Calculated properties

formula & symmetry & system & functional & remark & result & experiment \\
\hline
Ra3SiO & Pnma & - & the study of doping limits (r2SCAN, against HSE06's band edges) & - & depth of the n-type pinning level below the bottom of the conduction band -0.38 eV & - \\
alpha-sodium metavanadate & - & - & r2SCAN+rVV10 & - & theoretical band gap 3.59 eV & band gap 3.1 eV (powder, 295 K, diffuse reflectance) \\
ZnIn$_2$GeN$_4$ & No. 7 & - & r2SCAN+rVV10 & - & crystal density 6.63 g/cc; E$_{compound}$ − E$_{competing}$ phases 15 meV atom⁻¹; cohesive energy (E$_{coh}$) 4.02 eV/atom & - \\
SrMg$_7$Zn$_4$O$_{12}$ & No. 156 & - & r2SCANh & - & theoretical E$_{gap}$ with SO coupling 4.17 eV; crystal density 4.90 g/cc; E$_{compound}$ − E$_{competing}$ phases 138 meV atom⁻¹ & - \\
Nb$_{12}$InSn$_3$ & No. 47 & (114) surface & PBEsol & - & surface energy per unit area 2.08 J/m² & - \\
Rb2Zn3S4 & Ibam & - & r2SCAN & - & B$_0$ 33 GPa & - \\
Sb$_2$TeS$_2$ & No. 62 & - & r2SCAN+rVV10 & - & enthalpy of formation -0.22 eV/atom & - \\
YAuO$_2$ & No. 166 & - & r2SCAN & - & enthalpy of formation -2.44 eV/atom & - \\
Cd$_5$TeSe$_4$ & No. 156 & boron interstitial (B$_{i}$) & r2SCAN+rVV10, against HSE06's band edges & - & acceptor transition level relative to the valence band maximum 0.82 eV & - \\
dysprosium tantalate (DyTaO$_4$) & No. 15 & - & the study of doping limits (r2SCAN, against HSE06's band edges) & - & depth of the n-type pinning level below the bottom of the conduction band 0.45 eV; E$_F$ − E$_V$ at the p-type doping limit 1.13 eV & - \\
Sc3UN4 & Cmmm & - & r2SCAN & - & G 133 GPa; Young's modulus 327 GPa & - \\
Ga4GeSb2Te & I-42m & - & r2SCAN+rVV10 & - & enthalpy of formation -0.21 eV/atom & - \\
TaV$_2$C & No. 8 & (11$\bar{2}$) surface & r2SCAN & - & surface energy per unit area 2.23 J/m² & - \\
rhombohedral NaS4Sc3 & R-3m & - & r2SCAN & - & G 44 GPa; Young's modulus 111 GPa & - \\
Ba$_3$ZrRu$_2$O$_9$ & No. 194 & - & r2SCAN & the magnetic order is undecided & magnetic moment per atom 0.13 Bohr magnetons per atom & - \\
Nb$_3$WSe$_8$ & No. 8 & - & r2SCAN+rVV10 & - & V/N 21.9 Å3/atom & - \\
InSiS$_3$ & No. 1 & - & r2SCAN & - & B$_0$ 23 GPa & - \\
V$_5$GaC$_2$ & No. 71 & (012) surface & r2SCAN & - & surface energy per unit area 2.73 J/m² & - \\
WTc$_2$Ru$_5$ & No. 38 & - & r2SCAN & - & crystal density 13.18 g/cc; E$_{compound}$ − E$_{competing}$ phases 13 meV atom⁻¹; cohesive energy (E$_{coh}$) 6.55 eV/atom; density of states at the Fermi level 0.91 per eV per atom & - \\
Cd2Si2SbP3 & C2 & - & HSE06 & - & theoretical minimum direct energy gap 1.46 eV & - \\
TiPtAl & No. 194 & - & r2SCAN & - & V/N 15.3 Å3/atom & - \\
Y$_4$Al$_4$O$_{11}$ & No. 1 & magnesium dopant on an aluminum site (Mg$_{Al}$) & the study of a defect in DD-RSH-CAM (in r2SCAN's lattice) & - & donor level below the CBM (DD-RSH-CAM) 3.40 eV; defect acceptor level above the VBM (DD-RSH-CAM) 0.87 eV; deepest defect level from the nearest band edge (DD-RSH-CAM) 0.87 eV & - \\
Cs2SiS3 & C2/m & (20-1) surface & r2SCAN+rVV10 & - & surface energy per unit area 0.27 J/m² & - \\
Ca$_2$PO$_3$N & No. 62 & (010) surface & r2SCAN & about 1.6 eV less on a face of like energy & semilocal EA 0.86 eV; E$_{vac}$ − E$_{VBM}$ (semilocal DFT) 5.43 eV & - \\